DFT results

- CdAg2GeTe4 [I-4]: DFT (r2SCAN) heat of formation -0.2 eV per atom
- wurtzite AlP: DFT-PBEsol energy difference ΔE with respect to the zincblende phase 2.68 meV atom⁻¹
- AuO2F6 [P-1], under 1 GPa pressure: rVV10 V/N 13 Å³ per atom; vs experimental value: AuO2F6 (P-1) at ambient pressure: volume 13.06 Å³/atom (diffraction)
- PtMoZr2 [Fm-3m]: DFT-PBEsol minimum optical phonon frequency ω_min at the Γ point (imaginary modes negative) 146.5 cm^-1
- SrHfSi2O7 [Cmcm]: r²SCAN+D3(BJ) V/N 13 Å³ per atom
- Hg2Cd3S4Te [Imm2], (100) in-plane biaxial strain of +3%: DFT-PBEsol (remark: doubtful: it relaxed to a cell whose proportions differ from the given one's by over 8%) E(ε) − E(0) 12.05 meV atom⁻¹, half-trace of the in-plane stress tensor (compression negative) 2.412 GPa
- Sr2TeI2 [P-3m1]: vdW-DF-cx (remark: without LO-TO splitting) ω_max(Γ) 157 cm^-1
- SnZnPb3Te5 [R3m]: DFT-PBEsol V/N 31 Å³ per atom